DFT results

At the HSE06 level, Ba2CdN2 in I4/mmm, No. 139 shows a calculated minimum direct band gap of 1.20 eV.

At the HSE06 level, CaBiZnVO6 in P21 shows a calculated minimum direct band gap of 3.13 eV.

At the HSE06 level, InAlP2 in I-42d shows a calculated minimum direct band gap of 2.35 eV and a calculated band gap with SOC of 2.33 eV. Experimentally, Al0.5In0.5P (alloy, F-43m) has a smallest direct gap of 2.69 eV (film, 5 K). Experimentally, In0.5Al0.5P (zincblende random alloy, F-43m) has a smallest direct gap of 2.6 eV (film, low-temperature optical absorption).

According to r2SCAN, SnGe3W4O16 in R3 has a calculated minimum direct band gap of 3.89 eV.

At the HSE06 level, FeAlN2 in I-42d, No. 122 shows a calculated minimum direct band gap of 3.46 eV.

At the HSE06+D3 level, CaSiAs2 in I-42d, No. 122 shows a calculated minimum direct band gap of 1.75 eV, a calculated band gap with SOC of 1.33 eV, a ρ of 4.01 g/cc and an energy relative to competing phases of 78 meV atom⁻¹.

At the HSE06+D3 level, chalcopyrite magnesium silicon arsenide in I-42d, No. 122 shows a calculated minimum direct band gap of 1.68 eV, a calculated band gap with SOC of 1.64 eV, a ρ of 3.74 g/cc and an energy relative to competing phases of -5 meV atom⁻¹. As measured, it has a band gap of 1.83 eV.

According to HSE06, Cs8PdI6 in Fm-3m has a calculated minimum direct band gap of 1.81 eV and a calculated band gap with SOC of 1.77 eV.

According to HSE06, MgIn2SnSb4 in P-42m, No. 111 has a calculated minimum direct band gap of 0.34 eV.

According to r2SCAN, InSnBr3 in Pnma, No. 62 has a calculated minimum direct band gap of 1.59 eV and a calculated band gap with SOC of 1.40 eV.

According to r²SCAN+rVV10, KAlF4 in P4/mbm has a calculated minimum direct band gap of 8.23 eV.

According to r²SCAN+rVV10, Na2LuScO4 in C2/m, No. 12 has a calculated minimum direct band gap of 4.44 eV.

According to HSE06, barium dititanate in C2, No. 5 has a calculated minimum direct band gap of 4.21 eV.

According to HSE06, NaBiNiWO6 in R3, No. 146 has a calculated minimum direct band gap of 3.77 eV and a ρ of 7.95 g/cc.

According to HSE06, delafossite LaCuO2 in R-3m, No. 166 has a calculated minimum direct band gap of 3.97 eV, a calculated band gap with SOC of 3.89 eV, a ρ of 5.39 g/cc and an energy relative to competing phases of -38 meV atom⁻¹.

At the HSE06 level, Sr3Ge2Sb4 in P2_1/c, No. 14 shows a calculated minimum direct band gap of 0.95 eV.

At the HSE06 level, MgAl30O45 in R3, No. 146 shows a calculated minimum direct band gap of 4.38 eV.

At the HSE06 level, Cs3BiO3 in P213 shows a calculated minimum direct band gap of 4.21 eV, a calculated band gap with SOC of 4.12 eV, a ρ of 5.34 g/cc and an energy relative to competing phases of -96 meV atom⁻¹.

At the r²SCAN+rVV10 level, SrLu2Hf4S12 in P-31m, No. 162 shows a calculated minimum direct band gap of 2.44 eV.

At the HSE06 level, tantalum borate in I4_1/a, No. 88 shows a calculated minimum direct band gap of 4.91 eV and a calculated band gap with SOC of 4.72 eV.

At the HSE06 level, CaPb2O2Br2 in Pnma shows a calculated minimum direct band gap of 3.68 eV.

At the HSE06 level, monoclinic thulium niobate (remark: 4f levels left out) shows a calculated minimum direct band gap of 5.38 eV and a calculated band gap with SOC of 5.21 eV.

According to HSE06, Ra2GeO4 in Cmce, No. 64 has a calculated minimum direct band gap of 4.94 eV.

According to HSE06, MgMo3Se4 in P1, No. 1 has a calculated minimum direct band gap of 1.89 eV and a calculated band gap with SOC of 1.75 eV.

According to HSE06, Mg2Sn2As3P in C2 has a calculated minimum direct band gap of 1.49 eV.

At the HSE06 level, cubic yttrium hydride oxide in F-43m, No. 216 shows a calculated minimum direct band gap of 5.46 eV.

According to HSE06, LiCuO2 in C2/m, No. 12 has a calculated minimum direct band gap of 2.81 eV.

At the HSE06 level, Ca2HfGeO6 in P21/c shows a calculated minimum direct band gap of 6.40 eV and a calculated band gap with SOC of 6.27 eV.

According to HSEsol, ordered Mg0.5Cd0.5SnAs2 in I-4, No. 82 has a calculated minimum direct band gap of 0.82 eV, a calculated band gap with SOC of 0.73 eV, a ρ of 5.14 g/cc and an energy relative to competing phases of 0 meV atom⁻¹.

At the HSE06 level, Sc2Th3N6 in C2/m, No. 12 shows a calculated minimum direct band gap of 2.19 eV and a calculated band gap with SOC of 1.97 eV.

According to HSE06, Cs2MgAuAs in Cmcm, No. 63 has a calculated minimum direct band gap of 0.33 eV and a calculated band gap with SOC of 0.37 eV.

At the r²SCAN+rVV10 level, ZnGaSbTe in R3m, No. 160 shows a calculated minimum direct band gap of 0.93 eV.